| Compound | Space group | Method | Volume per atom [Å3/atom] | observed |
|---|---|---|---|---|
| BiScO3 | R3c | PBE | 14.1 | BiScO3 (C2): volume = 13.73 Å³/atom (diffraction) |